{"formula": "Mg2Pt", "sg": "I4/mcm", "xc": "r2SCAN+rVV10", "V/N [Å3/atom]": 18.5}
{"formula": "orthorhombic F3 Lu2 O2 Rb1", "sg": "Cmmm", "xc": "r2SCAN", "V/N [Å3/atom]": 16.1}
{"formula": "orthorhombic Br1 S1 Ti1", "sg": "Pmmn", "xc": "rev-vdW-DF2", "V/N [Å3/atom]": 21.3}
{"formula": "rhombohedral Cl3 In1 Pb1", "sg": "R3c", "xc": "r2SCAN", "V/N [Å3/atom]": 31.7}
{"formula": "rhombohedral O3 Pb1 Po1", "sg": "R3m", "xc": "r2SCAN", "V/N [Å3/atom]": 18.5}
{"formula": "orthorhombic Cl4 In1 K1", "sg": "Pnna", "xc": "r2SCAN", "V/N [Å3/atom]": 31.1}
{"formula": "tetragonal Pd2 Zn1", "sg": "I4/mmm", "xc": "PBEsol", "V/N [Å3/atom]": 14.0}
{"formula": "Rb2CuRhBr6", "sg": "I4", "xc": "r2SCAN+rVV10", "V/N [Å3/atom]": 27.2}
{"formula": "hexagonal Ag1 Bi2 Li1 Na4", "sg": "P-6m2", "xc": "r2SCAN", "V/N [Å3/atom]": 27.1}
{"formula": "tetragonal Au4 Ba1", "sg": "I4/mmm", "xc": "r2SCAN", "V/N [Å3/atom]": 24.5}
{"formula": "rhombohedral Ba1 O8 Tl2 W2", "sg": "R-3m", "xc": "r2SCAN", "V/N [Å3/atom]": 18.2}
{"formula": "cubic Ca1 Hf1 Rh2", "sg": "Fm-3m", "xc": "r2SCAN", "V/N [Å3/atom]": 17.9}
{"formula": "CaGaGe", "sg": "P-6m2", "xc": "r2SCAN", "V/N [Å3/atom]": 22.2, "measured": "CaGaGe (P63/mmc): volume 22.31 Å³/atom (diffraction)"}
{"formula": "Cs2PdCl6", "sg": "P-3m1", "xc": "r2SCAN+rVV10", "V/N [Å3/atom]": 28.4}
{"formula": "rhombohedral Rb3C6H2", "sg": "R-3m", "xc": "r2SCAN+rVV10", "V/N [Å3/atom]": 17.8}
{"formula": "RbAc2CuTeSe3", "sg": "Cmcm", "xc": "r2SCAN", "V/N [Å3/atom]": 33.3}